First-principles data

PBEsol predicts that karelianite (vanadium trioxide) (-3% biaxial strain in the (10-10) plane, other dimensions held) (remark: doubtful) has a strain-induced change in total energy of 35.04 meV per atom.
PBEsol gives orthorhombic CdZnSiO4 [Imma, No. 74] an a of 5.846 Å, a b lattice parameter of 5.929 Å, a unit cell dimension c of 8.869 Å, a theoretical density of 5.831 g cm⁻³ and an average nearest-neighbour interatomic distance of 1.890 Å.
PBEsol predicts that tetragonal In2GaAsN4 [I-4, No. 82] has a theoretical density of 6.226 g cm⁻³, an average nearest-neighbour interatomic distance of 2.039 Å, an a of 4.861 Å, a unit cell dimension c of 9.713 Å and an average distance from the As site to its 4 nearest neighbors of 2.119 Å.
PET-OMat-S (machine-learned potential) gives rhombohedral InNbS4 [R-3m, No. 166] an elastic tensor component C44 of 22.96 GPa.
r²SCAN predicts that trigonal PbSi2 [P3m1, No. 156] has a theoretical density of 5.646 g cm⁻³, an average nearest-neighbour interatomic distance of 2.517 Å, an a of 3.867 Å, a unit cell dimension c of 23.93 Å and an average distance from the Pb site to its 4 nearest neighbors of 3.163 Å.
PBE predicts that triclinic HFeSe2 [P-1, No. 2] has an average DOS within approximately ±0.4 eV of the Fermi level of 0.777 states/eV per atom and a highest spin moment of any atom of 1.075 μB.
PBEsol gives rhombohedral potassium lutetium sulfide (KLuS2) [R-3m, No. 166] a cell volume per atom of 23.9 Å^3/atom. Experiment gives KLuS2 (R-3m) a volume of 24.61 Å³/atom (301 K, diffraction).
rev-vdW-DF2 gives trigonal Ge3C [P3m1, No. 156] (+2.25% shear strain between [11-20] and [1-100]) an average DOS within approximately ±0.2 eV of the Fermi level of 0.120 states/eV per atom, a strain-induced change in total energy of 1.420 meV per atom and a shear stress σ_s of 1.120 GPa.
PBE predicts that tetragonal zirconium titanate (ZrTiO4) [I-4m2, No. 119] (+1.5% uniaxial strain along [001]) has a calculated direct band gap of 2.502 eV. In experiments on unstrained ZrTiO4 (alloy, Pbcn), the band gap is 3.65 eV (diffuse reflectance at room temperature).
PBEsol predicts that trigonal Zr3Ti3C4 [P3m1, No. 156] has a theoretical density of 5.623 g cm⁻³, an average nearest-neighbour interatomic distance of 2.168 Å, an a of 3.176 Å and a mean first-shell distance ⟨R⟩ for the Zr site of 2.263 Å.
r2SCAN+D3(BJ) predicts that trigonal TaNbSe2Te2 [P3m1, No. 156] has an average DOS within approximately ±0.2 eV of the Fermi level of 0.889 states/eV per atom.
PET-MAD-S 1.6 (machine-learned potential) gives orthorhombic magnesium silicon arsenide (MgSiAs2) [Pna21, No. 33] a minimum optical phonon frequency ω_min at the Γ point (imaginary modes negative) of 65.68 cm⁻¹.
PBE gives In3Ga3WO12 [R3] a heat of formation of -1.68 eV atom⁻¹.
MACE-MPA-0 (machine-learned potential) gives chalcopyrite CdSnAs2 [I-42d] an elastic tensor component C44 of 19.30 GPa, a Hill-averaged Poisson ratio of 0.363, a polycrystalline P-wave velocity of 3.518 km/s, a transverse sound velocity v_t of the polycrystalline aggregate of 1.633 km/s and a θ_D^el of 177.4 K. As measured, CdSnAs2 (I-42d) has a transverse speed of sound of 2.06 km/s and a Debye temperature of 234 K (from lattice thermal conductivity and specific heat near 4 K).
PET-MAD-S 1.6 (machine-learned potential) predicts that Hf3P2S3 [P-62m] has a heat of formation of -1.32 eV atom⁻¹.
PBEsol predicts that tetragonal tungsten phosphide (WP) [I41md, No. 109] has an elastic tensor component C13 of 187.7 GPa, an elastic tensor component C33 of 347.9 GPa, an elastic tensor component C44 of 116.6 GPa, a Hill-averaged Poisson ratio of 0.295, a polycrystalline P-wave velocity of 5.852 km/s and a transverse sound velocity v_t of the polycrystalline aggregate of 3.155 km/s.